Computed values

| Crystal | Space group | System | Method | Remark | Result | measured |
|---|---|---|---|---|---|---|
| titanium orthosilicate | Cmmm | under biaxial strain of -0.75% in the (010) plane | PBE | - | energy relative to the unstrained structure 2.456 meV/atom; mean in-plane stress σ∥ (positive = tensile) -5.631 GPa | - |
| PbGeSSe | Pmn21 | - | HSE06@PBE | - | theoretical minimum direct energy gap 0.852 eV | - |
| PbSi4C5 | R3m | -3.6% biaxial strain in (0001), no Poisson relaxation | PBE | - | energy relative to the unstrained structure 49.47 meV/atom; mean in-plane stress σ∥ (positive = tensile) -19.97 GPa | - |
| PbMnF5 | C2/c | - | PBE+U | - | highest spin moment of any atom 3.840 μB | - |
| HfSn3S8 | R-3m | under uniaxial strain of -1% in the [1-100] direction | PBE | - | lattice constant a 7.414 Å; unit-cell edge length c 18.14 Å; mass per unit volume 4.535 g/cm3; mean nearest-neighbour distance 2.581 Å; shortest Hf nearest-neighbour distance 2.573 Å; longest center-to-vertex distance in the Hf coordination polyhedron 2.579 Å | - |
| Ca2Pd2Ge | Fdd2 | under biaxial strain of -0.5% in the (100) plane | CHGNet 0.3.0 (machine-learned potential) | - | V/N 21.7 Å3/atom | - |
| WMo3S4Se4 | P3m1 | under biaxial strain of +2% in the (0001) plane | r2SCAN+D3(BJ) | - | energy relative to the unstrained structure 11.73 meV/atom; mean in-plane stress σ∥ (positive = tensile) 4.894 GPa | - |
| Na2MgCoF6 | P4/mmm | - | PBE+U | - | magnetic moment per atom 0.00 μB per atom | - |
| W3MoO8 | - | ultrathin sheet | GLLB-SC | - | theoretical energy band gap 1.89 eV | - |
| Ta3NbN4 | Pmm2 | - | PBE | - | lattice constant a 2.952 Å; lattice parameter b 5.787 Å; unit-cell edge length c 5.113 Å; mass per unit volume 13.15 g/cm3; mean nearest-neighbour distance 2.232 Å | - |
| NiAs-type SnCu | - | under uniaxial strain of +1.5% in the [0001] direction | PBEsol | doubtful | energy relative to the unstrained structure 2.385 meV/atom | - |
| TiRe | Cmmm | - | PET-MAD-S 1.6 (machine-learned potential) | - | V/N 15.2 Å3/atom | TiRe (Pm-3m): volume = 15.16 Å³/atom (diffraction) |
| Ga2SeS | P-6m2 | at p = 1 GPa | HSEsol | - | theoretical minimum direct energy gap 1.925 eV | - |
| titanium(IV) oxide-II | Pbcn | under uniaxial strain of -0.5% in the [001] direction | Buckingham (force field) | - | energy relative to the unstrained structure 0.210 meV/atom; uniaxial stress (tension positive) -1.364 GPa | - |
| WMo3S3Se5 | P3m1 | +3% biaxial strain in the (0001) plane, other dimensions held | PET-MAD-S 1.6+D3(BJ) (machine-learned potential) | - | energy relative to the unstrained structure 23.72 meV/atom; mean in-plane stress σ∥ (positive = tensile) 6.093 GPa | - |
| rocksalt stannous telluride | Fm-3m | under biaxial strain of +1% in the (110) plane | PBEsol | without LO-TO splitting | highest Γ-point phonon frequency 31 cm⁻¹ | unstrained SnTe (rock salt, Fm-3m): zone-centre TO phonon = 3.2 meV (4 K) |
| β-tritin tetranitride | - | under uniaxial strain of +1% in the [0001] direction | PBEsol | - | lattice constant a 8.807 Å; unit-cell edge length c 3.469 Å; mass per unit volume 5.874 g/cm3; mean nearest-neighbour distance 2.032 Å; shortest Sn nearest-neighbour distance 2.024 Å; longest center-to-vertex distance in the Sn coordination polyhedron 2.064 Å | unstrained Sn3N4 (γ, spinel, Fd-3m): density = 7.42 g/cm³ |
| CoRh2CuAl8 | Cmmm | under biaxial strain of -3% in the (100) plane | PBE | - | longest center-to-vertex distance in the Al coordination polyhedron 2.935 Å; out-of-plane strain normal to (100) 1.747 % | - |
| Pd6SnGeSi | P-6 | - | r²SCAN | - | DOS near EF (about ±0.2 eV) 0.207 states/eV per atom | - |
| B2NP | R3m | uniaxial ε_[0001] = +2.4%, ε⊥ = 0 | GFN1-xTB (tight binding) | - | theoretical energy band gap 1.15 eV | - |
| Co4GeSi | P-6m2 | - | PBE | - | DOS near EF (about ±0.2 eV) 0.950 states/eV per atom | - |
| LaMnRuSi2 | I-4m2 | +3% uniaxial strain along [100] | r²SCAN | - | DOS near EF (about ±0.2 eV) 0.318 states/eV per atom; spin polarization near the Fermi level 23.55 %; highest spin moment of any atom 3.119 μB | - |
| PtS2 | P-3m1 | +2% uniaxial strain along [1-100] | PBE+D3(BJ) | doubtful: differences from other cells or methods may come from unequal k-meshes, smearings or other settings; without LO-TO splitting | highest Γ-point phonon frequency 330 cm⁻¹ | PtS2 (P-3m1): highest zone-centre phonon = 343 cm⁻¹ (film, Raman) |
| AuCu3-type ThSn3 | Pm-3m | - | r²SCAN | - | formation energy from the elements -0.42 eV per atom | - |
| NbTi3Si4 | Pmmm | under biaxial strain of +1.2% in the (001) plane | PBE | - | theoretical energy band gap 0.00 eV | - |
| Sc3AlIn2N6 | C2/m | - | LDA | doubtful | electron effective mass m* 0.28 m₀ | - |
| CsRbMg2Cl6 | P-6m2 | under biaxial strain of -1% in the (0001) plane | PBE | - | out-of-plane strain normal to (0001) 0.155 % | - |
| CuBiO2 | P3m1 | - | PBE+D3 | - | V/N 17.0 Å3/atom | - |
| TiPdSi2 | P21/m | under biaxial strain of +1.2% in the (100) plane | PBEsol | - | theoretical energy band gap 0.00 eV | - |
| TaNbMo4 | F-43m | - | r²SCAN | - | theoretical energy band gap 0.00 eV | - |
| BaSc2Zr | P-6m2 | - | PBEsol | doubtful | mean Fermi velocity ⟨vF⟩ 2.114 10⁵ m/s | - |
| elemental rubidium | Im-3m | - | WC | - | DOS near EF (about ±0.2 eV) 0.911 states/eV per atom; mean Fermi velocity ⟨vF⟩ 7.415 10⁵ m/s | - |